First-principles data

compound & space group & case & theory & remark & result & observed \\
\hline
Ti3Ru2Fe & P4/mmm & at 3 GPa & rev-vdW-DF2 & - & density of states within about 0.2 eV of the Fermi energy 0.345 states/eV per atom & - \\
CaZn$_{2}$As$_{2}$ & P4/nmm, #129 & on the lattice of CaCu2As2 & DFT-PBEsol & doubtful & density of states within about 0.2 eV of the Fermi energy 0.562 states/eV per atom & - \\
HfPd2CoSi4 & Pm & - & DFT (r2SCAN) & - & density of states within about 0.2 eV of the Fermi energy 0.336 states/eV per atom & - \\
Ti$_{2}$Ta$_{2}$Nb$_{2}$C$_{3}$ & C2/m, #12 & +1.5% uniaxial strain along [100] & DFT (r2SCAN) & - & density of states within about 0.2 eV of the Fermi energy 0.564 states/eV per atom; E$_{strained}$ − E$_{unstrained}$ 1.414 meV atom⁻¹; σ (uniaxial, tension positive) 2.137 GPa & - \\
TiNbMo$_{3}$Al$_{3}$ & Pmm2, #25 & +3% shear strain between [100] and [001] & DFT-PBEsol & - & density of states within about 0.2 eV of the Fermi energy 0.669 states/eV per atom; E$_{strained}$ − E$_{unstrained}$ 5.652 meV atom⁻¹; σ$_{shear}$ 3.879 GPa & - \\
Ta$_{4}$Ir & I4/m, #87 & - & DFT (r2SCAN) & - & density of states within about 0.2 eV of the Fermi energy 0.541 states/eV per atom & - \\
ordered CuTe$_{0.5}$S$_{0.5}$ & Cmc2$_{1}$, #36 & - & optPBE-vdW & - & density of states within about 0.2 eV of the Fermi energy 0.242 states/eV per atom & - \\
stannite Cu$_{2}$MnSnS$_{4}$ & - & +1% uniaxial strain along [001], other dimensions held & DFT (LDA) & - & density of states within about 0.2 eV of the Fermi energy 0.175 states/eV per atom; spin polarization near the Fermi level 27.86 %; maximum spin magnetic moment on a single atom 4.193 μ_B & Cu2MnSnS4 (I-42m): ordered moment 4.28 μB (for Mn, at 2 K, by neutron diffraction, on a single crystal) \\
Ru$_{3}$PtAl$_{4}$ & R$\bar{3}$m, #166 & -1.5% biaxial strain in the (0001) plane & DFT (r2SCAN) & - & density of states within about 0.2 eV of the Fermi energy 0.290 states/eV per atom; E$_{strained}$ − E$_{unstrained}$ 8.656 meV atom⁻¹; mean in-plane stress σ$_{∥}$ (positive = tensile) -6.940 GPa & - \\
TaIr$_{3}$Ga$_{2}$ & P4/mmm, #123 & at 5 GPa & hybrid DFT (HSE06) & - & density of states within about 0.2 eV of the Fermi energy 0.217 states/eV per atom; G$_{Hill}$ 133.1 GPa; Young's modulus (Voigt–Reuss–Hill average) 347.5 GPa; elastic stiffness c12 187.3 GPa; elastic stiffness c13 212.9 GPa; elastic stiffness c33 452.1 GPa & - \\
ScSbS & P4/nmm, #129 & - & DFT-PBEsol & doubtful: the k-mesh, or the interpolation on it, may be too coarse & density of states within about 0.2 eV of the Fermi energy 0.070 states/eV per atom & - \\
TiCo7 & P-6m2 & - & vdW-DF2 & doubtful & density of states within about 0.2 eV of the Fermi energy 1.077 states/eV per atom; spin polarization near the Fermi level -62.70 %; maximum spin magnetic moment on a single atom 1.514 μ_B & - \\
BaZnGa$_{2}$In & I$\bar{4}$m2, #119 & - & DFT-PBEsol & - & density of states within about 0.2 eV of the Fermi energy 0.311 states/eV per atom & - \\
Nb$_{7}$Mo & P4/mmm, #123 & - & DFT (r2SCAN) & - & density of states within about 0.2 eV of the Fermi energy 1.259 states/eV per atom & - \\
WHfS4 & Cmm2 & - & r2SCAN+D3(BJ) & - & density of states within about 0.2 eV of the Fermi energy 0.524 states/eV per atom & - \\
MoSn$_{2}$S$_{2}$Se$_{4}$ & P3m1, #156 & at 4.5 GPa & rev-vdW-DF2 & - & density of states within about 0.2 eV of the Fermi energy 0.206 states/eV per atom & - \\
IrPt2CoAl4 & Cmmm & - & WC & - & density of states within about 0.2 eV of the Fermi energy 0.293 states/eV per atom & - \\
PdAuAl$_{2}$ & P$\bar{3}$m1, #164 & - & HSE12s & - & density of states within about 0.2 eV of the Fermi energy 0.359 states/eV per atom; mean magnitude of the group velocity on the Fermi surface 10.88 10⁵ m/s & - \\
Pd$_{5}$CuAg$_{4}$ & P4/mmm, #123 & on the lattice of Pd5CuIn4 & DFT-PBEsol & doubtful & density of states within about 0.2 eV of the Fermi energy 0.684 states/eV per atom & - \\
Cu$_{3}$BiS$_{4}$ & P$\bar{4}$3m, #215 & - & DFT (r2SCAN) & - & density of states within about 0.2 eV of the Fermi energy 0.580 states/eV per atom & - \\
Fe$_{3}$GeO$_{4}$ & I$\bar{4}$2m, #121 & at 6 GPa & LDA+U & not the ground state & density of states within about 0.2 eV of the Fermi energy 0.357 states/eV per atom; spin polarization near the Fermi level -100 %; maximum spin magnetic moment on a single atom 3.837 μ_B & - \\
Co$_{2}$Rh$_{5}$Pt & I4/mmm, #139 & - & DFT-PBEsol & - & density of states within about 0.2 eV of the Fermi energy 1.301 states/eV per atom; spin polarization near the Fermi level -14.73 %; maximum spin magnetic moment on a single atom 1.859 μ_B; magnetocrystalline anisotropy energy (positive for an easy axis) -0.055 meV atom⁻¹; magnetocrystalline anisotropy energy density (positive for an easy axis) -0.679 MJ/m³; M$_{orb}$ for the most magnetic atomic species 0.072 μ_B & - \\
Au$_{3}$Bi & I4/mmm, #139 & - & MS2 & - & density of states within about 0.2 eV of the Fermi energy 0.427 states/eV per atom; mean magnitude of the group velocity on the Fermi surface 7.036 10⁵ m/s & - \\
NiAs-type TiTe & P6$_{3}$/mmc, #194 & at 3 GPa & DFT (LDA) & - & density of states within about 0.2 eV of the Fermi energy 0.631 states/eV per atom; mean magnitude of the group velocity on the Fermi surface 2.140 10⁵ m/s & - \\
Bi$_{6}$In$_{2}$N & Fm$\bar{3}$m, #225 & - & PBEsol+SOC & doubtful & density of states within about 0.2 eV of the Fermi energy 0.565 states/eV per atom & - \\
Pd$_{2}$Ge & P4/nmm, #129 & +2.4% biaxial strain in the (001) plane, other dimensions held & DFT (r2SCAN) & - & density of states within about 0.2 eV of the Fermi energy 0.192 states/eV per atom; E$_{strained}$ − E$_{unstrained}$ 16.93 meV atom⁻¹; mean in-plane stress σ$_{∥}$ (positive = tensile) 6.931 GPa & - \\
In$_{4}$NAsBi$_{2}$ & P3m1, #156 & - & SCAN & - & density of states within about 0.2 eV of the Fermi energy 0.296 states/eV per atom & - \\
ZrIrPb & P$\bar{6}$2m, #189 & - & MN15-L & - & density of states within about 0.2 eV of the Fermi energy 0.220 states/eV per atom & - \\
YN$_{2}$ & Fm$\bar{3}$m, #225 & - & DFT (r2SCAN) & - & density of states within about 0.2 eV of the Fermi energy 1.159 states/eV per atom; mean magnitude of the group velocity on the Fermi surface 3.765 10⁵ m/s & - \\
Mn$_{3}$Pt$_{7}$ & C2/m, #12 & -2% uniaxial strain along [010] & DFT-PBEsol & - & density of states within about 0.2 eV of the Fermi energy 0.856 states/eV per atom; spin polarization near the Fermi level 36.20 %; maximum spin magnetic moment on a single atom 3.703 μ_B; E$_{strained}$ − E$_{unstrained}$ 2.920 meV atom⁻¹; σ (uniaxial, tension positive) -3.200 GPa & - \\
NbO$_{2}$ & I4$_{1}$/amd, #141 & - & DFT (r2SCAN) & - & density of states within about 0.2 eV of the Fermi energy 0.240 states/eV per atom; G$_{Hill}$ 101.1 GPa; Young's modulus (Voigt–Reuss–Hill average) 259.7 GPa; total-energy difference E − E_I41/a 67.72 meV atom⁻¹; Hill-averaged Poisson ratio 0.285; longitudinal wave velocity of the polycrystalline aggregate 7.580 km s⁻¹ & NbO2 (tetragonal, I41/a): shear modulus 97.19 GPa (296 K, Hill average from single-crystal constants, ultrasonic pulse), Poisson's ratio 0.318 (298 K, Hill average from single-crystal constants, ultrasonic pulse), longitudinal speed of sound 7.877 km/s (298 K, Hill average from single-crystal constants, ultrasonic pulse) \\
VMnCoPd & Pmmm & on the lattice of VMnCoNi & DFT (r2SCAN) & doubtful: it relaxed to a cell whose proportions differ from the given one's by over 8% & density of states within about 0.2 eV of the Fermi energy 0.564 states/eV per atom; mean magnitude of the group velocity on the Fermi surface 3.540 10⁵ m/s; spin polarization near the Fermi level -78.70 %; maximum spin magnetic moment on a single atom 3.277 μ_B; M$_{orb}$ for the most magnetic atomic species 0.014 μ_B & - \\